Calculations on CuAu-ordered GaInSb2 in P-4m2 (-3% (110) biaxial strain) with PBE+D3 yield a V/N of 32 Å^3/atom.
Calculations on In4Se3S in Cm with DFT-LDA yield a V/N of 27 Å^3/atom.
Calculations on Ni4SiGe3 in Pm (-1% (001) biaxial strain) with DFT (PBE) yield a V/N of 13 Å^3/atom.
Calculations on NiCoIrW in Pmmm with DFT (PBE) yield a V/N of 13 Å^3/atom.
With MACE-MPA-0 (machine-learned potential), we obtain for AlTi4C2As in P-6m2 (+1% [1-100] uniaxial strain) a V/N of 14 Å^3/atom.
With CHGNet 0.3.0+D3(BJ) (machine-learned potential), we obtain for antiperovskite SnCa3O in Pm-3m (+2.25% [001] uniaxial strain) a V/N of 22 Å^3/atom. As measured, unstrained SnCa3O (Pm-3m) has a volume of 22.59 Å³/atom (diffraction).
With GFN1-xTB (tight binding), we obtain for Ga3AlO6 in R3 (-1.5% biaxial strain in the (0001) plane) a V/N of 10 Å^3/atom.
With DFT (PBE), we obtain for Cu19Ni7Rh2 in P4mm a V/N of 12 Å^3/atom.
Calculations on rutile tin(IV) oxide (starting from the rutile prototype) with rigid-ion Morse (force field) yield a V/N of 12 Å^3/atom. Experimentally, it has a volume of 11.97 Å³/atom (diffraction).
Calculations on SiSn in P6_3mc (+0.5% (0001) biaxial strain) with DFT-LDA yield a V/N of 26 Å^3/atom.
With EAM (force field), we obtain for Al3AgNi in P3m1 (remark: doubtful: it relaxed to a cell whose proportions differ from the given one's by over 8%) a V/N of 17 Å^3/atom.
Calculations on aluminium nitride with PET-OMat-S+D3(BJ) (machine-learned potential) yield a V/N of 10 Å^3/atom. In the lab, it shows a volume of 10.43 Å³/atom (diffraction).
Calculations on CdKI3 in Pm-3m (8 GPa) with CHGNet 0.3.0 (machine-learned potential) yield a V/N of 33 Å^3/atom.
Calculations on SiC3 in P-6m2 with revPBE+D3(BJ) yield a V/N of 11 Å^3/atom.
With PET-MAD-S 1.6 (machine-learned potential), we obtain for Sn4Pt in Ccce (-3% [001] uniaxial strain) a V/N of 24 Å^3/atom. Experimentally, unstrained Sn4Pt (Ccce) has a volume of 23.39 Å³/atom (diffraction).
With r2SCAN meta-GGA, we obtain for CrHfN2 in P-3m1 a V/N of 11 Å^3/atom.
Calculations on HfTi2Ni2Si3 in Pm (+1% biaxial strain in the (001) plane) with PET-OMat-S (machine-learned potential) yield a V/N of 15 Å^3/atom.
Calculations on In3AlN2As2 in Pm (-2.25% [100] uniaxial strain) with PBE+D3(BJ) yield a V/N of 19 Å^3/atom.
With MEAM (force field), we obtain for CSi3 in R3m (+2.4% (0001) biaxial strain) a V/N of 16 Å^3/atom.
With EAM (force field), we obtain for FeCoPt2 in Cmmm a V/N of 13 Å^3/atom.
With r2SCAN meta-GGA, we obtain for NiPdGe2 in Pmn2_1 a V/N of 15 Å^3/atom.
Calculations on VAl in P-6m2 with revPBE yield a V/N of 15 Å^3/atom.
With DFT (PBEsol), we obtain for GeSiCSn in Pmm2 a V/N of 18 Å^3/atom.
With r2SCAN meta-GGA, we obtain for fluorite hafnium(IV) oxide (3 GPa) a V/N of 11 Å^3/atom. When HfO2 (Fm-3m) at ambient pressure is measured, the volume is 11.15 Å³/atom (diffraction).